Our DFT code (r2SCAN) predicts that zinc-doped GaSb with a dopant concentration of 10^19.95 cm⁻³, grown at 700 °C and anion share 0 (remark: in holes, at the solubility limit) has a log10 of the doping limit in cm⁻³ of 20.43.
DFT (r2SCAN) predicts that LiSi2N3 (space group #36) has a mean atomic volume of 9.7 Å^3/atom.
Our DFT code (r2SCAN) predicts that the 4H polytype of SiC containing 10^18.3 Al dopant atoms/cm³ after growth at 1350 °C in a 10^−1 bar hydrogen ambient with anion share 1 (remark: hydrogen from H2 or its compound with the anion, whichever gives it the lower chemical potential) has a log₁₀ of the free-hole density n_h in cm⁻³ of 17.67, an acceptor binding energy of 0.160 eV, a common logarithm of the solubility per cubic centimeter of 19.67 and a dopant supersaturation of -0.840 eV.
DFT (r2SCAN) predicts that Na2CaSb4O12 (space group #148) has a calculated smallest direct gap of 3.77 eV.
hybrid DFT (HSE06) gives Ba2OsH6 (space group Fm-3m) a calculated smallest direct gap of 3.38 eV.
DFT (r2SCAN) gives K2ZnP2O7 (space group C2) a calculated smallest direct gap of 4.83 eV.
r2SCAN+rVV10 predicts that chalcopyrite silver aluminum telluride has a mean atomic volume of 30.2 Å^3/atom. Measurements on it find a volume of 29.31 Å³/atom (diffraction).
VASP (LDA) predicts that ballistically displaced Hg in GaP subjected to +1.5% strain has a threshold displacement energy of 9.54 eV, a minimum electron energy for atomic displacement of 563 keV, a formation energy E_f of the Frenkel pair of 4.95 eV and an E_a (return) of 0.0370 eV.
DFT (r2SCAN) gives CsCl-type LaZn a ρ_calc of 6.42 g/cm³, an energy relative to competing phases of -8 meV per atom, a crystal binding energy relative to isolated atoms of 3.03 eV/atom and a total density of states (TDOS) at E_F of 0.98 per eV per atom.
r2SCAN+rVV10 gives Pb2(BF4)F3 (space group #8) a magnetic moment of 0.00 μB per atom.
r2SCAN+rVV10 predicts that YBiCl6 (space group Amm2) has a magnetic moment of 0.00 μB per atom.
VASP (PBE) gives 10 µm of 2H-C, doped to 5e16 cm⁻³ a breakdown voltage V_B of 777 V, a field required for an electron-initiated impact ionization coefficient of 10⁴/cm of 7.47 MV/cm, an e⁻ drift velocity at breakdown of 1.44 10⁷ cm/s and a hole impact-ionization threshold E_th of 6.47 eV.